Ba2CuIr3O12 in P-1, triclinic | r2SCAN+U | volume per atom: 12.9 A^3/atom
V5NiPt4 in P4/mmm | r2SCAN | volume per atom: 13.8 A^3/atom
SrEuBi4 in Amm2, orthorhombic | r2SCAN+rVV10 | volume per atom: 32.3 A^3/atom
Rb3Na2PuF9 in P-3m1 | r2SCAN+U | volume per atom: 17.9 A^3/atom
MgSnGeCl6 in P42nm | r2SCAN+rVV10 | volume per atom: 26.1 A^3/atom
Cs3PuO4(OH)2·3H2O in C2/c, monoclinic | r2SCAN+U | volume per atom: 13.7 A^3/atom; vs experiment: volume = 13.76 Å³/atom (293 K, diffraction)
Sr2RhBiN in P4/mmm, tetragonal | r2SCAN+rVV10 | volume per atom: 24.3 A^3/atom
NaCaInBr4 in Imma, orthorhombic | r2SCAN+rVV10 | volume per atom: 33.3 A^3/atom
Sc12In3Sn in P4/mmm | r2SCAN | volume per atom: 23.1 A^3/atom
ordered Rb0.5Na0.5SnBr3 in R3, rhombohedral | r2SCAN+rVV10 | volume per atom: 35.4 A^3/atom
Ni5AsSe2 in I4/mmm, tetragonal | r2SCAN+rVV10 | volume per atom: 14.4 A^3/atom
SrAg6Al6 in Immm, orthorhombic | r2SCAN | volume per atom: 18.0 A^3/atom
SrPdPt2Si2 in P-3m1, trigonal | r2SCAN | volume per atom: 18.5 A^3/atom
Rb2AcPaTe4 in P2/m, monoclinic | r2SCAN+rVV10 | volume per atom: 40.6 A^3/atom
RuRh5Al6 in Immm, orthorhombic | r2SCAN | volume per atom: 13.2 A^3/atom
RbBe2PuCl8 in R-3 | r2SCAN+rVV10 | volume per atom: 24.8 A^3/atom